Computed values

filled β-cristobalite-type CsTaN2 (Fd-3m) by r2SCAN meta-GGA → formation energy from the elements -1.12 eV atom⁻¹
hexagonal IrSn (P6/mmm) by r2SCAN meta-GGA → imaginary part of the interband dielectric function at 0.5 eV 8.4, imaginary part of the interband dielectric function at 0.75 eV 9.7, imaginary part of the interband dielectric function at 1 eV 9.2, imaginary part of the interband dielectric function at 1.25 eV 8.7, imaginary part of the interband dielectric function at 1.5 eV 7.5, imaginary part of the interband dielectric function at 2 eV 11
monoclinic Y6C2Te3Se (C2/m) by r2SCAN meta-GGA → bulk modulus K 81 GPa
rhombohedral Tl3La(BO3)4 (R32) by r2SCAN meta-GGA → electron density-of-states effective mass 0.58 m_e, effective density of states for electrons at T = 300 K 1.1e+19 per cm³, energy separation to the next conduction band 1.51 eV, hole effective mass 2.9 m_e, valence-band density-of-states effective mass 3.3 m_e, N_v at 300 K 1.5e+20 per cm³
orthorhombic TmPtGa (Pnma) by r2SCAN meta-GGA → unscreened Drude plasma frequency ħω_p 4.40 eV, smallest eigenvalue of the unscreened plasma frequency tensor 3.56 eV, lowest-energy plasmon 14.76 eV, plasmonic FOM (−Re ε/Im ε) at 633 nm 0.12, solar absorptance α_s (opaque) 41 %, luminous transmittance of a 10 nm thick film 37 %
MgFeScO4 (Imma) by r2SCAN+U → max. atomic-sphere spin moment m_s 3.85 Bohr magnetons
triclinic C16H12N4O2S (P-1) by r2SCAN+rVV10 → computed energy gap 0.85 eV
orthorhombic C6H6O7 (P2_12_12_1) by r2SCAN+rVV10 → computed direct gap E_g^dir 4.91 eV
monoclinic TiNb2O6 (C2) by r2SCAN+U → Bader volume averaged over Ti sites 7.9 Å^3, Bader volume averaged over Nb sites 9.7 Å^3, Bader volume averaged over O sites 12.4 Å^3
triclinic Na4O(CO3) (P1) by r2SCAN meta-GGA → electron density-of-states effective mass 0.57 m_e, effective density of states for electrons at T = 300 K 1.1e+19 per cm³, energy separation to the next conduction band 2.24 eV, hole effective mass 3.0 m_e, valence-band density-of-states effective mass 14 m_e, N_v at 300 K 1.3e+21 per cm³
hexagonal NdPtSn (P-62m) by r2SCAN meta-GGA → density of states at the Fermi energy 0.29 per eV per atom
rhombohedral CsBiBe2Cl8 (R-3) by r2SCAN+rVV10 → nearest-neighbour Be–Cl distance 1.93 Å, nearest-neighbour Bi–Cl distance 2.73 Å, nearest-neighbour Cs–Cl distance 3.60 Å
hexagonal RuO3 (P6_322) by r2SCAN meta-GGA → R(450 nm) 56 %, R(550 nm) 48 %, R(633 nm) 56 %, R(650 nm) 58 %
AgPa2NbO8 (I-4) by r2SCAN meta-GGA → formation energy from the elements -3.08 eV atom⁻¹
monoclinic FeCoSi2 (P2_1) by r2SCAN meta-GGA → shear elastic modulus 145 GPa, tensile modulus 361 GPa, Poisson's ratio 0.24, mass per unit volume 6.63 g/cm³, incompressibility K 234 GPa, universal anisotropy 0.02
Li3CuS2 (Ibam) by r2SCAN meta-GGA → distance to the convex hull 7 meV/atom, cohesive energy 3.60 eV atom⁻¹, mass per unit volume 2.57 g/cm³
tetragonal NdNi2Bi2 (P4/nmm) by r2SCAN meta-GGA → number of electrons in occupied 5d states per Nd atom 2.3, band center ε_5d − E_F of occupied Nd states -2.38 eV, number of electrons in occupied 3d states per Ni atom 9.0, band center ε_3d − E_F of occupied Ni states -1.72 eV, number of electrons in occupied 6s states per Bi atom 1.7, band center ε_6s − E_F of occupied Bi states -11.66 eV
tetragonal Zn2SnSe4 (P-42m) by r2SCAN+rVV10 → basal-plane hole effective mass 0.84 m_e, m_h* (∥ c) 0.45 m_e
rhombohedral In3GaO6 (R-3) by r2SCAN meta-GGA → average Bader charge of In 1.96 e, average Bader charge of Ga 2.00 e, average Bader charge of O -1.31 e
triclinic C14H12Br2N8O4Pd (P-1) by r2SCAN+rVV10 → nearest-neighbour N–H distance 1.03 Å, nearest-neighbour C–H distance 1.08 Å, nearest-neighbour C–O distance 1.22 Å, nearest-neighbour C–N distance 1.32 Å, nearest-neighbour Pd–N distance 2.00 Å, nearest-neighbour Pd–Br distance 2.46 Å
rhombohedral Ra2CuO2Cl (R-3m) by r2SCAN+rVV10 → shear elastic modulus 13.1 GPa, tensile modulus 35.9 GPa, Poisson's ratio 0.37, mass per unit volume 6.05 g/cm³, incompressibility K 45.3 GPa, universal anisotropy 0.75
orthorhombic Ca2Mg3Ga4 (Cmce) by r2SCAN meta-GGA → plasma frequency 3.63 eV, Fermi-surface rms average of v_F 5.39 ×10⁵ m/s, bulk resistivity × electron mean free path 21.7 ×10⁻¹⁶ Ω m², ħω_p,min 2.68 eV, maximum plasma frequency 4.69 eV, best-axis ρλ 14.6 ×10⁻¹⁶ Ω m²
hexagonal W3MoS8 (P-6m2) by HSE06 hybrid DFT → computed direct gap E_g^dir 1.87 eV, computed SOC-corrected band gap 1.28 eV, computed minimum direct band gap with spin-orbit coupling 1.65 eV [measured: Mo0.25W0.75S2 (alloy, P63/mmc): band gap 2.27 eV (1 layer, 300 K, scanning tunnelling spectroscopy)]
W2Ru5Ir (I4/mmm) by r2SCAN meta-GGA → volume-normalized absorption cross section of a small nanosphere in water (400–700 nm) 7.2 μm²/μm³, volume-normalized absorption cross section of a small nanosphere in water (700–1350 nm) 2.6 μm²/μm³